Simulation summary

Within DFT (PBE), ordered Mg0.4Zn0.6S0.8Se0.2 (R3m) (+3% uniaxial strain along [11-20]) is found to have a mean atomic volume of 22.2 Å3/atom. ordered Cd0.5Zn0.5S (P3m1) (+1% biaxial strain in the (0001) plane) was studied in PET-OMat-S (machine-learned potential), where its ΔE vs. the undeformed cell equals 1.511 meV/atom and its half-trace of the in-plane stress tensor (compression negative) equals 1.032 GPa. delta′-niobium nitride (P63/mmc) (-1% uniaxial strain along [0001]) was studied in optB88-vdW, where its mean density of states in a window of roughly ±0.2 eV centred on EF equals 0.205 states/eV per atom, its avg. Fermi velocity vF equals 4.547 10⁵ m/s, its ΔE vs. the undeformed cell equals 1.884 meV/atom and its applied uniaxial stress (σ > 0 for tension) equals -5.656 GPa. An atomically thin sheet of tantalum diselenide was studied in DFT (PBEsol) (remark: without LO-TO splitting), where its top zone-centre optical mode equals 259 cm^-1. Within DFT (PBEsol), Sn2Ge3SiN8 (C2/m) (+0.8% uniaxial strain along [100]) is found to have a theoretical minimum direct energy gap of 0.957 eV. Within PBE+D3(BJ), AgSe (F-43m) (remark: without LO-TO splitting) is found to have a top zone-centre optical mode of 172 cm^-1. Within CHGNet 0.3.0 (machine-learned potential), ordered Mg0.5Zn0.5Cu3 (P4/mmm) (+1.6% biaxial strain in the (110) plane) is found to have a mean atomic volume of 13.0 Å3/atom. Pb2HfSnO6 (P4/mmm) was studied in DFT (PBE), where its a equals 4.152 Å, its unit-cell parameter c equals 8.228 Å, its mass per unit volume equals 9.456 g/cm^3 and its ⟨dNN⟩ equals 2.233 Å. SiGe5 (I-4m2) was studied in DFT-LDA (remark: without LO-TO splitting), where its top zone-centre optical mode equals 402 cm^-1. Ir2PtNiSi4 (Amm2) (-3.6% biaxial strain in the (010) plane, other dimensions held) was studied in DFT (PBEsol), where its mean density of states in a window of roughly ±0.2 eV centred on EF equals 0.302 states/eV per atom, its ΔE vs. the undeformed cell equals 64.08 meV/atom and its half-trace of the in-plane stress tensor (compression negative) equals -23.61 GPa. Experimentally, YCo4Si (hexagonal CaCu5-type, P6/mmm) has an ordered moment of 0.56 μB (for Co, 5 K, powder neutron diffraction). Within DFT (PBE), YCo4Si (P-6m2) is found to have a mean density of states in a window of roughly ±0.2 eV centred on EF of 1.164 states/eV per atom, a DOS spin polarization near EF of -62.75 % and a maximum atom-resolved spin moment of 1.492 Bohr magnetons. Within DFT-LDA, As3Se2S (P-3m1) (at 15 GPa) is found to have a mean density of states in a window of roughly ±0.2 eV centred on EF of 0.439 states/eV per atom. Nb2CN (C2/m) (-1.5% biaxial strain in the (001) plane) was studied in DFT (PBE), where its theoretical electronic band gap equals 0.00 eV. Within DFT (PBE), ordered Mg0.25Zn0.75O (Pmn21) is found to have a mean atomic volume of 12.3 Å3/atom. Within DFT (PBEsol), FeCo3Ni2 (P3m1) is found to have a mean atomic volume of 10.5 Å3/atom. Within HSE06@PBE, zirconium carbide (P63mc) is found to have a theoretical minimum direct energy gap of 1.379 eV. W2NiAl5 (P4/mmm) was studied in EAM (force field) (remark: without LO-TO splitting), where its top zone-centre optical mode equals 297 cm^-1. Within LAK, CoP (P63/mmc) (remark: doubtful: it includes the strain energy of another functional's geometry) is found to have a relative energy E_rel (reference: Pnma structure) of 91.24 meV/atom. Measurements on WSi2 (tetragonal, I4/mmm) find a formation enthalpy of -22.4 kcal/mol. Within DFT-LDA, hexagonal WSi2 (P6222) is found to have a ΔHf of -0.36 eV/atom. Within SevenNet-0 (machine-learned potential), Cu2ZnSnO4 (P-3m1) (+2.25% biaxial strain in the (0001) plane) is found to have a ΔE vs. the undeformed cell of 5.325 meV/atom and a half-trace of the in-plane stress tensor (compression negative) of 2.742 GPa. Within DFT (PBE), ordered Sn0.1Si0.4Ge0.5 (Cm) (+1.2% biaxial strain in the (010) plane) is found to have a mean atomic volume of 23.9 Å3/atom. In experiments on Ba2Si (Pnma), the formation enthalpy is -107 kJ/mol (powder, Knudsen effusion vapour pressures). Ba2Si (Fm-3m) was studied in SevenNet-l3i5 (machine-learned potential), where its ΔHf equals -0.30 eV/atom. Within EAM (force field), Fe7Pt (Cmmm) is found to have an isotropic shear modulus μ (Hill approximation) of 88.56 GPa, a polycrystalline Young's modulus (Hill) of 232.4 GPa, a Poisson's ratio from the Hill-averaged bulk and shear moduli of 0.312, a longitudinal sound speed in the polycrystalline material of 5.547 km/s, a transverse acoustic velocity vT in polycrystalline form of 2.899 km/s and a Debye temperature from elastic constants of 427.3 K. Mn3Ga2Al10 (Cm) was studied in DFT (PBE), where its ΔHf equals -0.19 eV/atom. Experiment gives unstrained GeO2 (P42/mnm) a static permittivity of 14.5 (single crystal, in the basal plane, infrared reflectance). rutile germanium dioxide (P42/mnm) (+1% biaxial strain in the (001) plane, other dimensions held) was studied in PBE+D3(BJ)-ATM (remark: doubtful), where its static εr equals 16.0. KHgCl3 (Pm-3m) was studied in DFT (PBE), where its min. optical phonon freq. at Γ (imag. as negative) equals -42.28 cm^-1. Within DFT (PBEsol), epsilon-tantalum nitride (P-62m) (+1% biaxial strain in the (0001) plane) (remark: doubtful: the k-mesh, or the interpolation on it, may be too coarse) is found to have a mean density of states in a window of roughly ±0.2 eV centred on EF of 0.096 states/eV per atom. InGaAlN3 (P3m1) was studied in DFT (PBE), where its mean atomic volume equals 12.8 Å3/atom. Measurements on KSnSb (P63mc) find a volume of 35.89 Å³/atom (diffraction). Within DFT (PBEsol), KSnSb (P63mc) is found to have a mean atomic volume of 35.8 Å3/atom. Within PET-OMat-S (machine-learned potential), ordered Sn0.5GeSi1.5N4 (Pm) is found to have a mean atomic volume of 12.3 Å3/atom. Within r2SCAN meta-GGA, PtNi3GeSi3 (Pm) is found to have a mean atomic volume of 13.1 Å3/atom. Within PBE+U, AgNiPbO4 (Imma) is found to have a ΔHf of -0.97 eV/atom.